Task: estimate the PBEsol result for cubic SrTiO3 (Pm-3m) (+2.4% uniaxial strain along [110]).
Answer: average volume per atom 12.0 Å³ per atom
Measurements on unstrained SrTiO3 (Pm-3m) find a volume of 11.91 Å³/atom (diffraction).

Task: estimate the PET-OMat-S+D3(BJ) (machine-learned potential) result for tetragonal In2Te5 (diindium pentatelluride) (I4/m, no. 87).
Answer: bulk modulus K 24 GPa

Q: What does GFN1-xTB (tight binding) give for a nanosheet of WMoS4 (biaxial in-plane strain ε = -1%)?
A: The theoretical electronic band gap is 1.90 eV.

Task: estimate the MACE-MPA-0 (machine-learned potential) result for orthorhombic TaAg (Cmmm, no. 65).
Answer: G_Hill 30.32 GPa and Hill-averaged Young's modulus 84.52 GPa

Task: estimate the LDA result for trigonal CdMgAsCl (P3m1, no. 156).
Answer: average volume per atom 26.5 Å³ per atom

Task: estimate the RPBE result for β-Si3N4 (P63/m) (-2.4% biaxial strain in the (0001) plane) (remark: doubtful: it includes the strain energy of another functional's geometry).
Answer: energy difference ΔE with respect to the unstrained lattice 37.17 meV atom⁻¹

Q: What does PET-OMAD-S (machine-learned potential) give for monoclinic CoMoGe2 (P2_1, no. 4) (-1% uniaxial deformation along [010])?
A: The average volume per atom is 13.7 Å³ per atom.

Task: estimate the PET-OMat-S+D3(BJ) (machine-learned potential) result for hexagonal ScYO3 (P6_3/mmc, no. 194).
Answer: average volume per atom 14.0 Å³ per atom

Q: What does PBE give for rhombohedral SbFeNi2O6 (R3, no. 146) (biaxial ε∥ = -2%, (0001) plane)?
A: The highest spin moment of any atom is 1.501 Bohr magnetons and the average in-plane stress (tensile positive) is -6.450 GPa.

Task: estimate the MACE-MPA-0 (machine-learned potential) result for monoclinic Sr2Ge2As3Cl3 (Cm, no. 8) (remark: doubtful: it relaxed to a cell whose proportions differ from the given one's by over 8%).
Answer: softest optical mode frequency at q = 0 (negative if unstable) 39.56 cm⁻¹

Task: estimate the SevenNet-0 (machine-learned potential) result for hexagonal SiO2 (silicon dioxide) (P6_222, no. 180).
Answer: average volume per atom 14.0 Å³ per atom
As measured, SiO2 (P6222) has a volume of 13.23 Å³/atom (diffraction).

Q: What does r2SCAN+D3(BJ) give for trigonal Ga2AlP2N (P3m1, no. 156) (biaxial ε∥ = -1%, (11-20) plane)?
A: The energy difference ΔE with respect to the unstrained lattice is 2.415 meV atom⁻¹ and the average in-plane stress (tensile positive) is -2.287 GPa.

Q: What does PBEsol give for D03 Fe3Ga (Fm-3m)?
A: The elastic modulus C12 is 188.5 GPa, the elastic modulus C44 is 150.7 GPa, the highest spin moment of any atom is 2.363 Bohr magnetons and the Poisson's ratio from the Hill-averaged bulk and shear moduli is 0.343.
In the lab, it shows an ordered moment of 1.5 μB (for Fe, 298 K, site A).

Q: What does PBE give for tetragonal ScNi4Ga8 (I4/mmm, no. 139)?
A: The magnetic moment per atom is 0.00 μB per atom.

Task: estimate the SCAN result for monoclinic Sc3Y2Al3N8 (Cm, no. 8) (in the unit cell of Sc3In2Al3N8).
Answer: conduction-band effective mass 0.49 m_e

Task: estimate the PET-MAD-S 1.6 (machine-learned potential) result for hexagonal WN (tungsten mononitride) (P6_3mc, no. 186) (remark: without LO-TO splitting).
Answer: highest phonon wavenumber at q = 0 (without LO–TO splitting) 707 cm⁻¹